First-principles data

crystal, symmetry, case, functional, volume [Å³/atom], experimental value
Zn3AuPdNi, "I4/mmm, tetragonal", "(110) biaxial strain, ε = -0.75%", r2SCAN, 13.6, -
InAuCuPd, "Pmmm, orthorhombic", under 3 GPa pressure, r2SCAN, 15.7, -
HfTiMo2N2, Pm, -, MS-PBEl, 12.7, -
PbCd2SeTe2, P3m1, at 1 GPa, r2SCAN+SOC, 35.5, -
Pt2TeSe6, "P-31m, trigonal", -, PBEsol, 21.4, -
Nb2Se, P4/nmm, -1% biaxial strain in the (001) plane, rVV10, 19.6, unstrained Nb2Se (C2/m): volume 18.51 Å³/atom (diffraction)
Li4Ba2SrCaP4, C2/m, -0.75% uniaxial strain along [100], PBEsol, 22.3, -
C4H4Cl2, P-1, at 4.5 GPa, PET-OMAD-S+D3(BJ) (machine-learned potential), 10.0, -
PtSnO4, "Cmmm, orthorhombic", "(100) biaxial strain, ε = +1.5%", rev-vdW-DF2, 12.1, -
Sc5BSn3, P63/mcm, -, SevenNet-0 (machine-learned potential), 21.3, -
Pb4SnSe2Te3, R3m, -, MACE-MPA-0 (machine-learned potential), 32.7, -
Al3In3As4Sb2, "Cm, monoclinic", -, PBEsol, 27.4, -